compound; space group; system; experiment; functional; remark; result
Li2TlGaSe4; I-42m, #121; -; -; PET-MAD-S 1.6 (machine-learned potential); -; "elastic tensor component C44 20.66 GPa; polycrystalline Poisson's ratio ν (Hill average) 0.292; speed of sound (longitudinal, polycrystalline) 3.487 km s⁻¹; vt (polycrystal) 1.888 km s⁻¹; Debye temperature from elastic wave velocities 214.5 K"
wurtzite ZnS; P6_3mc, #186; -; bulk modulus 76 GPa (single crystal); PET-OMat-S (machine-learned potential); -; bulk elastic modulus 73 GPa
Cu2ZnGaTe4; Ama2, #40; -; -; DFT-LDA; doubtful: it includes the strain energy of another functional's geometry; relative energy vs. I-42m ordering 7.081 meV atom⁻¹
BaAl2Hf2O8; P-3, #147; -; -; DFT (PBEsol); -; "orientationally averaged effective hole mass (harmonic average) 4.609 m₀; shear modulus (VRH average) 24.08 GPa; VRH Young's modulus 65.08 GPa; elastic tensor component C11 116.7 GPa; elastic tensor component C12 59.48 GPa"
Pt4Cd3Al; I4/mmm, #139; -; -; optB86b-vdW; -; ΔEf -0.47 eV per atom
Pt7Ni; Fm-3m, #225; -; -; MACE-MPA-0 (machine-learned potential); -; mean atomic volume 15.2 Å³/atom
cubic BaZrO3; -; (110) in-plane biaxial strain of -3%; unstrained BaZrO3 (cubic perovskite, Pm-3m): highest zone-centre phonon 520 cm⁻¹ (ceramic, IR spectroscopy); r2SCAN meta-GGA; without LO-TO splitting; highest Γ-point phonon frequency 593 cm-1
Ti2NbNi3Cu3Al3; Imm2, #44; at p = 10 GPa; -; DFT (PBEsol); -; average DOS within approximately ±0.4 eV of the Fermi level 0.362 states/eV per atom
Nb4CrMoB4; P4/m, #83; constrained to the Nb4CrCuB4 lattice; -; WC; -; average DOS within approximately ±0.2 eV of the Fermi level 0.337 states/eV per atom
CuInBr4; C2/m, #12; (100) in-plane biaxial strain of +1.2%; -; r2SCAN+D3(BJ); -; calculated smallest valence-to-conduction band gap at the same k-point 0.742 eV
LaFeSn2; Cmcm, #63; -; -; MACE-MPA-0 (machine-learned potential); without LO-TO splitting; highest Γ-point phonon frequency 214 cm-1
Ru3GaC; Pm-3m, #221; constrained to the Co3GaC lattice; -; MACE-MPA-0 (machine-learned potential); -; bulk elastic modulus 727 GPa
stannite Cu2CdSiTe4; -; (110) in-plane biaxial strain of -2.4%; -; HSE06 hybrid DFT; -; electron band mass 0.20 m₀
SrCF; C2/m, #12; (001) plane strained biaxially by -4.5%, remaining dimensions unchanged; -; evGW0@r2SCAN; -; calculated smallest valence-to-conduction band gap at the same k-point 6.651 eV
Ta3Sn; Pm-3n, #223; uniaxial [111] strain of +3%; -; HSE06 hybrid DFT; -; average DOS within approximately ±0.2 eV of the Fermi level 0.719 states/eV per atom
LuInCr2O8; P-3m1; -; -; MS-PBEl; -; calculated band-gap energy 2.21 eV